Calculated properties

With PBEsol+D3(BJ), we obtain for In2SeS [P-6m2] (+0.75% biaxial strain in the (0001) plane) a computed smallest direct gap of 0.274 eV.
Calculations on Tl2TeCl6 [Fm-3m, no. 225] (+0.75% biaxial strain in the (001) plane) with GGA-PBEsol yield a computed smallest direct gap of 2.472 eV.
Calculations on β-trisilicon tetranitride [P6_3/m, no. 176] (+1.5% biaxial strain in the (0001) plane) with HSE06@PBE yield a computed smallest direct gap of 6.001 eV. Experimentally, unstrained Si3N4 (γ, spinel, Fd-3m) has a band gap of 5.05 eV.
Calculations on Ga2AlP2Sb [Cm, no. 8] (on the lattice of Ga2AlAs2Sb) with GGA-PBE yield a computed smallest direct gap of 0.327 eV.
With HSE06@PBE, we obtain for HfGeSi4N8 [I-4, no. 82] (+1.5% uniaxial strain along [001]) a computed smallest direct gap of 3.916 eV.
With HSE03, we obtain for Y2ScInN4 [P2/m] a computed smallest direct gap of 1.626 eV.
Calculations on SnF2 [P42/mnm] with HSE06@PBE yield a computed smallest direct gap of 3.662 eV.
Calculations on lithium selenoindate [Pna2_1, no. 33] with GGA-PBEsol yield a computed smallest direct gap of 1.653 eV. Experimentally, it has a band gap of 2.85 eV.
Calculations on a two-dimensional structure of Sn2SiGeSe8 (+4.8% biaxial strain in its plane) with LDA yield a computed smallest direct gap of 0.433 eV.
With GGA-PBEsol, we obtain for zirconium titanate [P2_1/m, no. 11] a computed smallest direct gap of 2.788 eV. Experiment gives ZrTiO4 (alloy, Pbcn) a band gap of 3.65 eV (diffuse reflectance at room temperature).
With HSE06@PBE, we obtain for a two-dimensional structure of germanium(II) selenide (+0.8% biaxial strain in its plane) a computed smallest direct gap of 1.333 eV.
Calculations on TiWO5 [Pm] (on the lattice of ZrWO5) with LAK yield a computed smallest direct gap of 1.860 eV.